formula  space group  system  method  remark  result  measured
La2ZnO4  Pnma  -  r2SCAN+rVV10  -  calculated least direct gap 3.28 eV  -
tetragonal ordered BeTe<sub>0.5</sub>Se<sub>0.5</sub>  I-42d  -  Boltzmann equation in r2SCAN+rVV10  -  share of the lattice thermal conductivity that is tunnelling between modes at 300 K by the Boltzmann equation in r2SCAN 0.45 %; ratio of the best direction's lattice thermal conductivity to the worst's at 300 K by the Boltzmann equation in r2SCAN 1.01; lattice thermal conductivity in its worst direction at 300 K by the Boltzmann equation in r2SCAN 44.26 W/(m K); mean width of the phonons, as a share of their frequency, at 300 K by the Boltzmann equation in r2SCAN 0.25 %; mean lattice thermal conductivity in r2SCAN with dispersion forces at 300 K 44.43 W/(m K)  -
θ-Ni<sub>2</sub>Si  P6<sub>3</sub>/mmc  (0001) slab, spin-paired calculation  DFT (r2SCAN)  -  surface energy 2.0 J/m²  -
tetragonal AgLaOS  P4/nmm  -  hybrid DFT (HSE06)  -  calculated band gap 2.4 eV  -
orthorhombic TiGdO<sub>3</sub>  Pnma  -  r2SCAN+rVV10  -  largest atomic moment 6.80 μB; magnetisation 1.20 T; lead of parallel spins over the best other order -35 meV per magnetic atom  saturation moment per atom 1.2 μB (single crystal, magnetometry)
orthorhombic Zn<sub>6</sub>K<sub>2</sub>O<sub>7</sub>  Pnnm  spin-paired calculation  DFT (r2SCAN)  -  volume 13 Å³ per atom  Zn6K2O7 (P42nm): volume 13.20 Å³/atom (diffraction)
B3 MgTe  -  -  r2SCAN, at 300 K with vibrations  -  volume at 300 K with vibrations by r2SCAN 34.05 Å³ per atom  MgTe (P63mc): volume 32.42 Å³/atom (diffraction)
stannite HgCu<sub>2</sub>GeTe<sub>4</sub>  I-42m  -  hybrid DFT (HSE06)  -  net moment 0.0 μB per atom  -
orthorhombic AgCaAs  Pnma  -  DFT (r2SCAN)  -  lattice thermal conductivity in its best direction at 300 K by the Boltzmann equation in r2SCAN 1.34 W/(m K)  -
BaLaMgRuO6  F-43m  -  DFT (r2SCAN)  -  volume 13 Å³ per atom  -
orthorhombic GaDy  Cmcm  -  DFT (r2SCAN)  4f moments left out  largest atomic moment 0.09 μB; magnetisation 0.06 T; size of the spin polarisation at Fermi level 38 %; lead of parallel spins over the best other order 8 meV per magnetic atom  ordered moment 9.8 μB (for Dy, give or take 0.2, at 3 K, by neutron diffraction)
ilmenite-type PbCaO<sub>3</sub>  -  -  r2SCAN+U  -  net moment 0.0 μB per atom  -
monoclinic PbAg<sub>2</sub>F<sub>8</sub>  C2/m  (010) slab  r2SCAN+rVV10  -  surface energy 0.4 J/m²  -
C49-TiSi<sub>2</sub>  -  -  a learned potential, harmonic, on a structure that the potential relaxed and DFT didn't  -  lowest optical phonon at Γ (negative if imaginary) by a learned potential 194 cm⁻¹; highest phonon at Γ without the LO shift by a learned potential 468 cm⁻¹; lowest phonon among the waves that double the cell (negative if imaginary) by a learned potential 118 cm⁻¹; most imaginary phonon (negative, or 0 if there is none) by a learned potential 0 cm⁻¹; top of the phonon spectrum by a learned potential 468 cm⁻¹; mean phonon frequency by a learned potential 292 cm⁻¹  -
tetragonal MnAg<sub>2</sub>GeSe<sub>4</sub>  I-4  -  r2SCAN, with PBEsol+U's ε∞  -  static permittivity 12  -
monoclinic AlCdSbTe  Cc  -  HSEsol  -  calculated band gap 1.8 eV  -
rhombohedral Pd<sub>6</sub>La<sub>2</sub>Sb  R-3m  spin-orbit: if heavy  the Boltzmann equation for a metal (r2SCAN, scaled by Ziman's formula, with PBEsol's spin-orbit correction)  -  phonon-limited resistivity at 77 K by Ziman's formula in r2SCAN, with any correction for spin-orbit coupling 12.04 μΩ cm  -
BaPdSb2  Cmcm  -  DFT (r2SCAN)  -  net moment 0.0 μB per atom  -
tetragonal Pd<sub>5</sub>B<sub>3</sub>  I4/mcm  (103) slab  DFT (r2SCAN)  perhaps lowered by a distortion  surface energy 1.0 J/m²  -
AgI4  P1  -  r2SCAN+rVV10  -  bulk modulus 13 GPa  -
orthorhombic ScSbO<sub>4</sub>  Cmmm  -  r2SCAN+rVV10  -  calculated band gap 2.4 eV  -
Cu3Ga3SiTe8  P-4  temperature: 300, mass of: Te, mass: 79.0  Boltzmann equation in r2SCAN, with Te's mass set to 79  -  mean lattice thermal conductivity at 300 K by the Boltzmann equation in r2SCAN, with one element's mass changed 6.21 W/(m K); lattice thermal conductivity in its best direction at 300 K by the Boltzmann equation in r2SCAN, with one element's mass changed 6.39 W/(m K); lattice thermal conductivity in its worst direction at 300 K by the Boltzmann equation in r2SCAN, with one element's mass changed 6.12 W/(m K); ratio of the best direction's lattice thermal conductivity to the worst's at 300 K by the Boltzmann equation in r2SCAN, with one element's mass changed 1.04; mean lattice thermal conductivity with one isotope of each element at 300 K by the Boltzmann equation in r2SCAN, with one element's mass changed 6.28 W/(m K); mean width of the phonons, as a share of their frequency, at 300 K by the Boltzmann equation in r2SCAN, with one element's mass changed 1.32 %  -
monoclinic Bi<sub>2</sub>Pd<sub>2</sub>Ac  P2<sub>1</sub>/m  -  r2SCAN+rVV10  -  energy of formation -0.8 eV per atom  -
trigonal HfY<sub>2</sub>N<sub>3</sub>  P-3m1  -  DFT (r2SCAN)  -  calculated band gap 0.0 eV  -
orthorhombic Sc<sub>2</sub>SiAs  Cmcm  -  DFT (r2SCAN)  -  shear modulus 62 GPa; Young's modulus 153 GPa  -
tetragonal ordered FeGe<sub>0.5</sub>Si<sub>0.5</sub>  P4/mmm  -  DFT (r2SCAN)  -  spin polarisation of the current, negative for the minority spin 0.00 %; lowest plasma frequency of any direction 3.68 eV; highest plasma frequency of any direction 3.79 eV; resistivity times mean free path 27.6 10⁻¹⁶ Ω m²; resistivity times mean free path, along the best axis 27.3 10⁻¹⁶ Ω m²; resistivity times mean free path, along the worst axis 28.4 10⁻¹⁶ Ω m²  -
monoclinic Ta<sub>5</sub>TiC<sub>6</sub>  C2/m  -  DFT (r2SCAN)  -  width of the hyperbolic range of photon energy 0.00 eV; chroma C* 19; lightness L* 72; redness a* 9; yellowness b* 17; least plasma energy over polarisations 6.99 eV  -
cubic ZrSc<sub>7</sub>N<sub>8</sub>  Fm-3m  -  DFT (r2SCAN)  -  shear modulus 173 GPa; Young's modulus 411 GPa  -
NaCl-type BaO  -  temperature: 300, carriers: electrons, doping: 19  AMSET in r2SCAN with spin-orbit coupling  -  mobility of electrons at 300 K by AMSET 27 cm²/(V s); Seebeck coefficient with 10¹⁹ electrons per cm³ at 300 K by AMSET -253 μV/K; peak power factor with electrons at 300 K by AMSET 17.8 μW/(cm K²)  electron mobility 5 cm²/(V s) (298 K)
tetragonal TiCrSbO<sub>6</sub>  P4<sub>2</sub>nm  -  derived from displacements and Berry phases for the dielectric response (r2SCAN+U)  -  mean frequency of the polar vibrations 330 cm⁻¹  -
3R-AlCuO<sub>2</sub>  -  -  PBEsol, with HSE06's band energies  -  acoustic phonons' share of the electrons' resistance, to the nearest 5% 15 %; momentum relaxation time of electrons 59 fs; electron mobility from full matrix elements, along the best axis 240 cm²/(V s); size of the Seebeck coefficient with 10¹⁸ electrons per cm³, by that model 410 μV/K; electrons' density-of-states mass on HSE06's bands 0.80 mₑ; electron mobility in the basal plane, where the crystal is tetragonal, trigonal or hexagonal 100 cm²/(V s)  -
rhombohedral TaYC<sub>2</sub>  R-3m  (10-14) slab  DFT (r2SCAN)  -  surface energy 1.3 J/m²  -